Computed values

Cs2KMg3P3 (P-62m) / r2SCAN meta-GGA / theoretical band gap Eg: 1.3 eV
CsRbO (P2/m) / r2SCAN+rVV10 / theoretical band gap Eg: 1.2 eV
ordered Au3I0.5Br1.5 (Cmcm) / HSE06 hybrid DFT / theoretical band gap Eg: 2.0 eV
dizirconium carbide (R-3m) / rev-vdW-DF2 / theoretical band gap Eg: 0.0 eV
ordered Mg0.2Cd0.8O (I-4) / r2SCANh / theoretical band gap Eg: 1.4 eV
MnPd2Zn (P4/mmm) / r2SCAN meta-GGA / theoretical band gap Eg: 0.0 eV
AlAsO4 (I-4) / r2SCAN0 / theoretical band gap Eg: 7.9 eV
NbTcO4 (Pc) / r2SCAN meta-GGA / theoretical band gap Eg: 0.9 eV
Sr2AlAsO6 (Fm-3m) / GW (G0W0@r2SCAN) / theoretical band gap Eg: 4.2 eV
nickel carbodiimide (R-3m) / r2SCAN meta-GGA / theoretical band gap Eg: 1.5 eV
ordered K1.5Na0.5CuAs (Pmm2) / HSE06 hybrid DFT / theoretical band gap Eg: 1.2 eV
LiMg2AlSe4 (Pmn21) / r2SCANh / theoretical band gap Eg: 4.2 eV
ferric arsenate (Cmcm) / r2SCANh / theoretical band gap Eg: 2.9 eV
BaTa2Se4 (Pmm2) / r2SCAN+rVV10 / theoretical band gap Eg: 0.6 eV
Cu2O(SeO3) (R3m) / r2SCAN meta-GGA / theoretical band gap Eg: 0.6 eV; vs measured: Cu2O(SeO3) (cubic chiral, P213): band gap 2.5 eV (single crystal, 15 K, spectroscopic ellipsometry)
BeP2O4F4 (I4122) / an optimally tuned hybrid / theoretical band gap Eg: 11.8 eV
FrPdF3 (R-3m) / HSE06 hybrid DFT / theoretical band gap Eg: 3.7 eV
Na2O2 (P-62m) / HSE06 hybrid DFT / theoretical band gap Eg: 4.0 eV
Sr2Co3O8 (P-1) / r2SCAN+U / theoretical band gap Eg: 1.4 eV
K2LiLuF6 (Fm-3m) / HSE06 hybrid DFT / theoretical band gap Eg: 9.1 eV
lead iodide (P-62c) / GGA-PBE / theoretical band gap Eg: 1.9 eV; vs measured: PbI2 (P-3m1): band gap 2.32 eV (298 K, direct)
NaCaP (F-43m) / r2SCAN+rVV10 / theoretical band gap Eg: 2.2 eV
KLiS2O7 (C2) / HSE06 hybrid DFT / theoretical band gap Eg: 7.5 eV
NaBeP (P4/nmm), start: r²SCAN / GW (G0W0@r2SCAN) / theoretical band gap Eg: 2.7 eV